DFT results

Q: What does GGA-PBEsol give for a B_N center (site 1 of 2) in Hf₅C₂N₃ (C2/m) (1/9 substitution) (remark: doubtful: it includes the strain energy of another functional's geometry)?
A: The substitutional energy is 2.9 eV.

Q: What does MACE-MPA-0+D3(BJ) (machine-learned potential) give for a (0 1 0) slab of ferroelectric sodium nitrite (slab thickness = 8.1 Å)?
A: The surface energy γ is 0.6 J/m2.

Q: What does MACE-MPA-0 (machine-learned potential) give for NbCoCu intermetallic (Imma)?
A: The enthalpy of formation is 0.0 eV atom⁻¹.

Task: estimate the GGA-PBE result for CsRbClBr (P4/mmm).
Answer: frequency of the highest optical mode at Γ in the computed cell 100.9 cm^-1 and energy relative to the composition-weighted average of Cs₂ClBr and Rb₂ClBr in their P4/mmm forms 4.696 meV/atom

Task: estimate the GGA-PBE result for a (1 1 0) slab of Cs₂PdF₆ (cesium palladium fluoride) (Fm3̄m) (slab thickness = 6.3 Å) (remark: doubtful: it includes the strain energy of another functional's geometry).
Answer: surface energy γ 0.2 J/m2

Q: What does GGA-PBE give for chalcopyrite copper aluminium disulphide (I4̄2d)?
A: The lattice parameter a is 5.330 Å, the c is 10.55 Å, the ρ_calc is 3.428 g/cm3, the average nearest-neighbour interatomic distance is 2.290 Å and the mean nearest-neighbour (NN) distance of aluminum for a coordination number of 4 is 2.280 Å.
In the lab, CuAlS2 (I-42d) shows a = 5.323, c = 10.44 Å (chalcopyrite, 298 K) and a density of 3.47 g/cm³ (chalcopyrite).

Task: estimate the HSE result for a (112̄0) slab of ordered CdS₀.₅Se₀.₅ (P3m1) (slab thickness = 8.6 Å).
Answer: CBM depth below vacuum 4.0 eV

Task: estimate the GGA-PBEsol result for a neutral Te vacancy (5-fold site) in LuTe2 (P4/nmm) (24-atom cell) (remark: doubtful).
Answer: density of electronic states g(E) within roughly 0.4 eV on either side of the Fermi level 0.313 states/eV per atom

Task: estimate the rev-vdW-DF2 result for hafnium(III) nitride (HfN) (P6₃mc).
Answer: mean atomic volume 15 Å³ per atom
In the lab, HfN (Fm-3m) shows a volume of 11.53 Å³/atom (diffraction).

Task: estimate the DFT-LDA result for the (001) surface of perovskite YTiO3 (Pnma) (7.8 Å film).
Answer: density of electronic states g(E) within roughly 0.2 eV on either side of the Fermi level 0.607 states/eV per atom

Q: What does GGA-PBEsol give for ordered Ga₀.₇₅Al₀.₂₅As (P3m1)?
A: The lattice parameter a is 4.011 Å, the c is 13.20 Å, the ρ_calc is 4.836 g/cm3, the average nearest-neighbour interatomic distance is 2.460 Å and the minimum nearest-neighbour distance is 2.456 Å.

Q: What does GGA-PBEsol give for a (0 1 0) slab of MoPt2-type VNi₂ (slab thickness = 3.5 Å)?
A: The density of electronic states g(E) within roughly 0.2 eV on either side of the Fermi level is 2.194 states/eV per atom.

Task: estimate the PET-MAD-S 1.6 (machine-learned potential) result for Au₂PbP₂ (gold lead phosphide) (Cmcm).
Answer: enthalpy of formation -0.2 eV atom⁻¹

Task: estimate the RPBE result for a Nb_Zr center (4-fold site) in Zr₃GeO₈ (I4̄2m) (1/6 substitution) (remark: doubtful: it includes the strain energy of another functional's geometry).
Answer: substitutional energy 3.2 eV

Task: estimate the GGA-PBE result for Al₂Ga₂PAs₂Sb (Cm) (remark: doubtful: it includes the strain energy of another functional's geometry).
Answer: enthalpy of formation -0.3 eV atom⁻¹

Q: What does HSE06@PBE give for a (1 1 0) slab of cubic boron monoarsenide (slab thickness = 21.9 Å)?
A: The calculated minimum direct energy gap is 2.236 eV.
As measured, bulk BAs (F-43m) has a smallest direct gap of 4.12 eV (298 K, ellipsometry).

Task: estimate the vdW-DF-cx result for a (1 1 0) slab of rock-salt tantalum(IV) carbide (slab thickness = 9.5 Å).
Answer: density of electronic states g(E) within roughly 0.2 eV on either side of the Fermi level 0.366 states/eV per atom

Task: estimate the GGA-PBE result for a neutral V_Ga center (next to 3 As and 1 Sb) in Ga₃PAsSb (P3m1) (cell size N_atoms = 24) (remark: doubtful).
Answer: net spin magnetisation per cell 0.177 Bohr magnetons and maximum spin magnetic moment on a single atom 0.016 Bohr magnetons

Q: What does MS2 give for the (11-20) surface of ZrTaCN (R3m) (6.4 Å film)?
A: The work function Φ is 3.5 eV.

Q: What does SevenNet-0 (machine-learned potential) give for a neutral Wᵢ center in wolfram (W) (pure-element reservoirs, 32-atom supercell)?
A: The ΔE_f is 6.5 eV.

Task: estimate the MACE-MPA-0 (machine-learned potential) result for Cs2Y2Hg2Se5S (Amm2).
Answer: modulus of rigidity (Hill average) 14.33 GPa, E_Hill 35.82 GPa, frequency of the highest optical mode at Γ in the computed cell 217.9 cm^-1, energy relative to the composition-weighted average of CsYHgSe₃ and CsYHgS₃ in their Cmcm forms 6.261 meV/atom, VRH Poisson's ratio 0.250 and aggregate compressional wave velocity V_P 2.809 km/s

Task: estimate the EAM (force field) result for the (10-10) surface of AlCu (R-3m) (4.8 Å film).
Answer: surface energy γ 1.3 J/m2

Task: estimate the Stillinger-Weber (force field) result for a two-dimensional structure of Mo₄Se₅STe₂.
Answer: E_mix (reference: Mo₂S₃Te and Mo₂Se₃Te sheets of the same type) 2.180 meV/atom

Q: What does GGA-PBEsol give for a neutral Ga_Al center (site 2 of 2) in In₃GaAl₂N₆ (indium gallium aluminum nitride) (P3m1) (pure-element reservoirs, 36-atom supercell)?
A: The ΔE_f is 1.6 eV.

Q: What does GGA-PBEsol give for Sn2GeSiO8 (C2) (remark: doubtful: the cell and its end members may not have kept one structure)?
A: The energy relative to the composition-weighted average of Ge₃SiO₈ and Sn₃SiO₈ in their C2 forms is 93.8 meV/atom.

Q: What does r²SCAN give for Pb substituting for Ga (next to 2 P and 2 Sb) in Ga2AlP2Sb (Imm2) (under -2.25% of biaxial strain in the (001) plane ({001} on the underlying tetragonal axes), 1 in 10) (remark: doubtful: it includes the strain energy of another functional's geometry)?
A: The substitutional energy is 2.1 eV.

Task: estimate the GGA-PBEsol result for a (112̄0) slab of ScHgGaO₄ (scandium mercury gallium oxide) (R3m) (slab thickness = 5.0 Å).
Answer: average nearest-neighbour interatomic distance 1.875 Å, z_max − z_min of the slab's atomic positions 5.598 Å and minimum nearest-neighbour distance 1.776 Å

Q: What does GGA-PBEsol give for a (110)-oriented slab of cadmium monoxide (CdO) (about 9 Å thick, with magnesium in place of the outermost cadmium)?
A: The average nearest-neighbour interatomic distance is 2.044 Å, the separation of the outermost nuclei along the surface normal is 6.623 Å and the minimum distance d_min from a substitution site to any atom in the rest of the slab is 1.930 Å.

Q: What does GGA-PBE give for In₄AsP₂N (P4̄2m) (remark: doubtful)?
A: The density of electronic states g(E) within roughly 0.4 eV on either side of the Fermi level is 0.075 states/eV per atom.

Task: estimate the SevenNet-0 (machine-learned potential) result for a Sn_Al center (10-fold site) in PtCuAl₄ intermetallic (R3̄m) (1/16 substitution).
Answer: substitutional energy 0.4 eV

Q: What does GGA-PBEsol give for CdSn2Cl6 (P-31m)?
A: The lattice parameter a is 6.912 Å, the c is 5.979 Å, the ρ_calc is 3.776 g/cm3, the average nearest-neighbour interatomic distance is 2.680 Å and the mean nearest-neighbour (NN) distance of tin for a coordination number of 6 is 2.823 Å.

Task: estimate the PBE0@PBE result for the (111) surface of C (Fd-3m) (22.7 Å film, hydrogen-capped).
Answer: calculated bandgap 3.8 eV
Measurements on bulk C (diamond, Fd-3m) find a band gap of 5.3 eV (298 K).